- Ti$_{2}$TaCu$_{3}$ (P3m1): r2SCAN+SOC (remark: doubtful: it includes the strain energy of another functional's geometry) formation energy 0.21 eV/atom
- zirconium germanate (I$\bar{4}$m2): GGA-PBEsol (remark: without LO-TO splitting) highest zone-center phonon 717 cm-1 [lab value: ZrGeO4 (I41/a): highest zone-centre phonon 802 cm⁻¹ (powder, Raman spectroscopy)]
- Mn$_{3}$AlC (Pm$\bar{3}$m), -2.4% [110] uniaxial strain, lateral dimensions fixed: GGA-PBE density of states within about 0.2 eV of the Fermi level 0.738 states/eV per atom, spin polarisation near the Fermi level -40.93 %, largest spin moment on one atom 1.322 μB, uniaxial stress, positive in tension -10.19 GPa [lab value: unstrained Mn3AlC (perovskite type, Pm-3m): ordered moment 1.25 μB (for Mn)]
- GaAlAsSb (P3m1), under biaxial strain of +2% in the (0001) plane: PBE+D3(BJ) energy relative to the unstrained cell 8.459 meV/atom, mean in-plane stress, positive in tension 2.604 GPa
- BaPtSi3 (I4mm), -0.5% uniaxial strain along [001]: PET-MAD-S 1.6 (machine-learned potential) (remark: without LO-TO splitting) highest zone-center phonon 341 cm-1
- PtPdGeSi (Pmn21): PET-OMat-S (machine-learned potential) formation energy -0.53 eV/atom
- hcp tantalum metal (P6$_{3}$/mmc): SevenNet-0 (machine-learned potential) volume 18.8 Å³/atom [lab value: Ta (P-421m): volume 18.41 Å³/atom (diffraction)]
- ordered Mo$_{0.5}$W$_{0.5}$S$_{2}$ (P$\bar{6}$m2), at 1 GPa: PBE+D3(BJ) calculated smallest direct gap 1.555 eV [lab value: Mo0.5W0.5S2 (alloy, P63/mmc) at ambient pressure: smallest direct gap 1.85 eV (photoluminescence)]
- GaBAs$_{2}$ (P$\bar{4}$m2), fixed AlBAs$_{2}$ cell: r²SCAN bulk modulus 96 GPa
- GeF2 (P212121), +4.5% uniaxial strain along [001]: LDA electron effective mass 1.15 m_e
- double perovskite strontium gallium tantalate (Fm$\bar{3}$m), under biaxial strain of +3% in the (110) plane, other dimensions fixed: GGA-PBEsol mean distance to the nearest neighbour 2.159 Å, shortest distance from Ta to its first shell of neighbours 1.998 Å, longest distance from Ta to its first shell of neighbours 2.008 Å
- YPdCd (F$\bar{4}$3m): GGA-PBE mean Fermi velocity 5.187 10⁵ m/s, shear modulus (Hill average) 18.42 GPa, Young's modulus (Hill average) 50.76 GPa, elastic constant C11 107.5 GPa, elastic constant C12 50.03 GPa, elastic constant C44 13.58 GPa
- La$_{2}$Y$_{2}$Al$_{2}$O$_{9}$ (P3m1): r²SCAN formation energy -3.19 eV/atom
- Cs$_{2}$SnGeBr$_{6}$ (P4/mmm): PBEsol0 calculated smallest direct gap 1.203 eV [lab value: Cs2SnGeBr6 (alloy, Pm-3m): band gap 1.9 eV (diffuse reflectance)]
- LaLuAl$_{2}$O$_{6}$ (Pmma), Pmma ordered phase, 67% dissimilar pairs: vdW-DF-C09 (remark: doubtful: it includes the strain energy of another functional's geometry) energy relative to the Imm2 order 10.41 meV/atom
- RuW$_{2}$NbO$_{8}$ (Cmmm), at 9 GPa: GGA-PBE volume 11.0 Å³/atom
- TiHfCN (P4/mmm): MS2 density of states within about 0.2 eV of the Fermi level 0.287 states/eV per atom, mean Fermi velocity 6.899 10⁵ m/s
- ScCu$_{2}$GaO$_{4}$ (P312): SevenNet-0 (machine-learned potential) formation energy -1.87 eV/atom
- InGaSb2 (P3m1): GGA-PBEsol formation energy -0.06 eV/atom
- R-phase BFO, at 10 GPa: mBJ largest spin moment on one atom 3.981 μB [lab value: BiFeO3 (R3c) at ambient pressure: ordered moment 3.8 μB (for Fe, approximate)]
- B$_{8}$N$_{7}$As (Fmm2): PET-OMat-S (machine-learned potential) (remark: doubtful: it includes the strain energy of another functional's geometry) formation energy -0.72 eV/atom
- VNbSiN (R3m), at 6 GPa: rSCAN density of states within about 0.2 eV of the Fermi level 0.921 states/eV per atom, mean Fermi velocity 3.018 10⁵ m/s
- Fe$_{3}$CoPd$_{8}$ (P2/m): PET-OMat-S (machine-learned potential) lowest optical phonon at the zone centre (negative if imaginary) 67.24 cm⁻¹
- NaAuH$_{2}$O$_{2}$ (Pm): SCAN (remark: doubtful: it includes the strain energy of another functional's geometry) formation energy -0.74 eV/atom
- AlB2-type CaSi2 (P6/mmm): GGA-PBEsol (remark: doubtful) mean Fermi velocity 6.523 10⁵ m/s
- β-silicon nitride (P6$_{3}$/m): GGA-PBEsol volume 10.5 Å³/atom [lab value: volume 10.40 Å³/atom (295 K, diffraction)]
- ZrAl (P4/mmm): vdW-DF-C09 density of states within about 0.2 eV of the Fermi level 0.748 states/eV per atom, mean Fermi velocity 4.902 10⁵ m/s
- Zr$_{2}$Ir$_{3}$Pt$_{3}$B$_{2}$ (P4mm): GGA-PBEsol density of states within about 0.2 eV of the Fermi level 0.411 states/eV per atom
- Sc$_{2}$InAlGaN$_{5}$ (Cm), under biaxial strain of +3% in the (001) plane, other dimensions fixed: GGA-PBE hole mass (harmonic mean over directions) 0.688 m_e, mean in-plane stress, positive in tension 11.91 GPa
- HfZrN2 (P-3m1), P-3m1 order with 25% unlike pairs: PET-OMat-S (machine-learned potential) energy relative to the P3m1 order 0.851 meV/atom
- Al2BiTiO6 (R3), in the TiBiFe2O6 lattice: WC calculated band gap 0.00 eV
- rock-salt AlAs (Fm-3m): PET-MAD-S 1.6 (machine-learned potential) shear modulus (Hill average) 50.37 GPa, Young's modulus (Hill average) 126.7 GPa, elastic constant C11 172.8 GPa, elastic constant C12 44.08 GPa, elastic constant C44 42.72 GPa [lab value: AlAs (F-43m): shear modulus 42.4 GPa, Young's modulus 116 GPa]